| Crystal | Space group | Case | Functional | Remark | Result | experiment |
|---|---|---|---|---|---|---|
| rhombohedral Ir4As4TeS3 | R3 | - | DFT (PBEsol) | - | ε_s 21.5 | - |
| Hg2PbTe3 | Cmc21 | - | OFR2 | - | computed energy gap 1.13 eV | - |
| Na3MnCl5 | I4/mcm | - | r2SCAN meta-GGA | - | volume 23.7 Å³/atom | - |
| rhombohedral PuO | R-3m | - | DFT (PBEsol) | - | C44 139.5 GPa; highest spin moment of any atom 4.221 μB; VRH Poisson's ratio 0.248; longitudinal wave speed c_L in a polycrystal 4.396 km s⁻¹; transverse elastic wave velocity in the polycrystal 2.546 km s⁻¹; θ_D from the mean sound velocity 348.4 K | - |
| rhombohedral MgCrF6 | R-3 | - | OFR2 | doubtful: it includes the strain energy of another functional's geometry | formation enthalpy -2.86 eV per atom | - |
| monoclinic Hf3Ta2Co2 | C2/m | - | r2SCAN meta-GGA | - | density of states within about 0.2 eV of the Fermi energy 0.761 states/eV per atom | - |
| CoPd3Ni4 | I4/mmm | - | EAM (force field) | - | C44 80.33 GPa; VRH Poisson's ratio 0.348; longitudinal wave speed c_L in a polycrystal 4.714 km s⁻¹; transverse elastic wave velocity in the polycrystal 2.274 km s⁻¹; θ_D from the mean sound velocity 326.7 K | - |
| tetragonal CeRu2Si2 | I4/mmm | - | PBEsol+U+SOC | - | density of states within about 0.2 eV of the Fermi energy 1.294 states/eV per atom; highest spin moment of any atom 0.252 μB; maximum absolute site-resolved orbital moment m_orb 0.236 μB | - |
| monoclinic Ga2ScAlO6 | C2/m | - | vdW-DF2 | - | volume 11.0 Å³/atom | - |
| rhombohedral KBe2BO3F2 | R32 | relaxed from C2 | DFT (PBEsol) | - | computed energy gap 6.16 eV | optical gap 8.43 eV (UV absorption edge) |
| Ti3S3Se2Te | P3m1 | - | HSE06+D3(BJ) | doubtful: it includes the strain energy of another functional's geometry | formation enthalpy -1.18 eV per atom | - |
| Ni3B | I-42m | - | DFT (PBEsol) | - | density of states within about 0.4 eV of the Fermi energy 0.834 states/eV per atom | - |
| tetragonal La2CrIr3P4 | P-4m2 | - | MACE-MPA-0 (machine-learned potential) | - | softest optical mode frequency at q = 0 (negative if unstable) 60.98 cm^-1 | - |
| AuCuIn2 | P-6m2 | - | DFT (PBEsol) | - | density of states within about 0.2 eV of the Fermi energy 0.372 states/eV per atom | - |
| orthorhombic Y2FeC | Immm | (001) in-plane biaxial strain of +0.5% | SOGGA | - | net magnetization 0.21 μ_B/atom | - |
| orthorhombic BaCaCd4As4 | Cmmm | - | HSE06 hybrid DFT | - | computed energy gap 0.15 eV | - |
| TlCrF6 | R-3 | +0.75% biaxial strain in the (0001) plane | SevenNet-0 (machine-learned potential) | - | energy difference ΔE with respect to the unstrained lattice 0.094 meV per atom; average of the two in-plane principal stresses (tension taken as positive) 0.131 GPa | - |
| cubic sodium metaniobate | - | under an applied pressure of 8 GPa | DFT (PBEsol) | doubtful | m_h* (harmonic average over directions) 1.547 m_e | - |
| tetragonal WPt4Ag3 | I4/mmm | - | WC | - | density of states within about 0.2 eV of the Fermi energy 0.544 states/eV per atom | - |
| tetragonal Rb2NiF5 | P4/mmm | ferromagnetic configuration | DFT (PBEsol) | - | density of states within about 0.4 eV of the Fermi energy 0.246 states/eV per atom; spin polarisation near the Fermi level 9.77 %; highest spin moment of any atom 0.092 μB | - |
| trigonal Hg2Pb4SeTe5 | P3m1 | - | BEEF-vdW | - | volume 44.2 Å³/atom | - |
| rhombohedral Zr2Mo2C3 | R-3m | - | r2SCAN meta-GGA | - | density of states within about 0.2 eV of the Fermi energy 0.441 states/eV per atom | - |
| V4Nb2MoWTe16 | Amm2 | - | optB88-vdW | - | net magnetization 0.16 μ_B/atom | - |
| tetragonal MgCo4Ga3 | P4/mmm | - | rVV10 | - | formation enthalpy -0.18 eV per atom | - |
| triclinic C10H5FN2 | P-1 | - | r²SCAN+D3(BJ) | - | unit-cell parameter a 6.826 Å; unit-cell parameter c 8.940 Å; ρ_calc 1.448 g/cm³; mean nearest-neighbour (NN) spacing 1.161 Å; minimum first-shell distance around C 1.079 Å; largest C–ligand distance in the first coordination shell 1.433 Å | a = 6.954, b = 7.366, c = 9.149 Å (single crystal, 293 K, single-crystal X-ray diffraction, on the paper's own axes) |
| tetragonal FeNiCu2 | I-4m2 | - | HSEsol | - | computed energy gap 0.00 eV | - |
| tetragonal LiCd2GaS4 | I-4 | - | r2SCAN meta-GGA | - | m_h* (harmonic average over directions) 0.538 m_e | - |
| Hg2CuTi-type Mn2CoGe | - | (001) in-plane biaxial strain of -1.5% | PBEsol+SOC | - | net magnetization 0.75 μ_B/atom | unstrained Mn2CoGe (F-43m): saturation moment per atom 0.7475 μB (polycrystal, 5 K, SQUID) |
| rhombohedral Cd7Se3Te4 | R3m | - | Stillinger-Weber (force field) | - | compression modulus 47 GPa | - |
| HfAuCuIn | F-43m | on the lattice of HfPdCuIn | DFT (PBEsol) | - | density of states within about 0.2 eV of the Fermi energy 0.325 states/eV per atom; Hill-averaged shear modulus G_H 43.79 GPa; VRH Young's modulus 121.6 GPa; C11 204.2 GPa; C12 171.5 GPa; C44 82.51 GPa | - |
| orthorhombic Y2Sc2InN5 | Immm | - | r2SCAN meta-GGA | - | median photon energy of the optical transitions 5.253 eV; ΔE vs. Imm2 order 5.496 meV per atom | - |
| CaHgSn | P63/mmc | on the lattice of CaZnSn | SG4 | - | density of states within about 0.2 eV of the Fermi energy 0.293 states/eV per atom | - |